Simulation summary

L21 InNi2Sc by r²SCAN => density of states within about 0.2 eV of the Fermi level 0.588 states/eV per atom, mean Fermi velocity 5.105 10⁵ m/s, Drude plasma energy (mean over directions) 5.373 eV, resistivity times mean free path, ρλ (mean over directions) 9.194 10⁻¹⁶ Ω m²
Ir2Nb3Ti3 (space group Pmm2, orthorhombic) by SevenNet-0 (machine-learned potential) => bulk modulus 202 GPa
Nb2ScYO8 (space group P2, monoclinic) by optB86b-vdW => volume 12.1 Å³ per atom
Sn2Al2Se3S (space group Fmm2, orthorhombic), ε = -4.5% along [010], all other strain components zero by PET-OMat-S (machine-learned potential) => lowest optical phonon at the zone centre (negative if imaginary) 45.94 cm⁻¹
Al2Ta (space group P6/mmm, hexagonal), constrained to the ZrAl2 lattice by r²SCAN (remark: without LO-TO splitting) => highest zone-center phonon frequency 402 cm⁻¹
TiHf2SSe5 (space group Cm, monoclinic) by HSE06+D3(BJ) => calculated smallest direct gap 0.606 eV
InAuPd2 (space group P4/mmm, tetragonal) by PBEsol => volume 16.2 Å³ per atom
trigonal Se, biaxially strained by -0.75% in the (10-10) plane by vdW-DF2 => volume 30.6 Å³ per atom [measured: unstrained Se (P3121): volume 27.26 Å³/atom (diffraction)]
CuCeGe (space group P63/mmc, hexagonal), biaxially strained by -0.8% in the (0001) plane by r2SCAN-L => net magnetic moment 0.34 μB per atom [measured: unstrained CuCeGe (P63/mmc): saturation moment per atom 0.4 μB (powder, 4.2 K, magnetization to 35 T extrapolated to zero field)]
AuO (space group P42/mmc, tetragonal) by PBEsol => lowest optical phonon at the zone centre (negative if imaginary) 104.1 cm⁻¹
As3P (space group P-1, triclinic) by PET-OMAD-S+D3(BJ) (machine-learned potential) => lowest optical phonon at the zone centre (negative if imaginary) 66.28 cm⁻¹
NiRh2CoLa2 (space group C2/m, monoclinic), +0.8% [010] uniaxial strain by r²SCAN => volume 17.3 Å³ per atom
Cl3F (space group Cmc21, orthorhombic), at 2 gigapascals by DSH => calculated smallest direct gap 6.291 eV
PbGaHf4 (space group I422, tetragonal), constrained to the Hf4AlPb lattice by PBEsol (remark: without LO-TO splitting) => highest zone-center phonon frequency 242 cm⁻¹
Bi3Ca2 (space group Immm, orthorhombic) by PBEsol => density 7.497 g/cm³, mean distance to the nearest neighbour 3.250 Å, lattice constant a 4.362 Å, lattice constant b 7.969 Å, lattice constant c 9.012 Å, mean distance from the Ca site to its 8 nearest neighbours 3.376 Å
Mg2SrNSb (space group P4/mmm, tetragonal) by N12 => volume 19.9 Å³ per atom
Zn6Te5S (space group Cm, monoclinic) by rVV10 => bulk modulus 26 GPa
InGa2PSb2 (space group I-4m2) by r2SCANh => calculated band gap 0.73 eV
TiPb2F8 (space group C2/m, monoclinic), constrained to the Sn2TiF8 lattice by HSE06 => calculated band gap 4.30 eV
Cu2MgSiS2Se2 (space group Fmm2, orthorhombic) by r²SCAN => volume 20.1 Å³ per atom
Fe2Sr2OSe2F2 (space group I4/mmm, tetragonal), at 4 gigapascals by PBEsol => volume 15.5 Å³ per atom
CsRb2BiF6 (space group R3), +0.5% biaxial strain in the (0001) plane by HSEsol => volume 23.1 Å³ per atom
CsKGaInCl6 (space group R3) by r²SCAN => static dielectric constant 14.8
rock-salt InSe (space group Fm-3m, cubic), +2.25% biaxial strain in (001), no Poisson relaxation by PET-OMAD-S (machine-learned potential) => lowest optical phonon at the zone centre (negative if imaginary) 73.51 cm⁻¹
Zn2Ni3CoSc6 (space group I4mm, tetragonal) by TM => density of states within about 0.4 eV of the Fermi level 0.686 states/eV per atom
Nb2AsP (space group Pmc21) by PBEsol => bulk modulus 160 GPa
Tb2O2S (space group P-3m1) by PBEsol => density 7.894 g/cm³, mean distance to the nearest neighbour 2.371 Å, lattice constant a 3.769 Å, lattice constant c 6.532 Å, mean distance from the Tb site to its 4 nearest neighbours 2.260 Å [measured: density 7.56 g/cm³ (X-ray), a = 3.824, c = 6.598 Å (powder, XRD pattern fitting)]
CdB2SiO6 (space group R-3, rhombohedral) by PBEsol => bulk modulus 171 GPa
NiYB2 (space group Amm2, orthorhombic), at 6 gigapascals by PBEsol => volume 12.8 Å³ per atom
PbIn2ZnCl6 (space group R3, rhombohedral) by WC => calculated smallest direct gap 2.511 eV
CdMgO2 (space group Pmmn, orthorhombic) by r²SCAN (remark: without LO-TO splitting) => highest zone-center phonon frequency 526 cm⁻¹
Sn2NiZnY (space group I-4m2, tetragonal) by r²SCAN => volume 20.5 Å³ per atom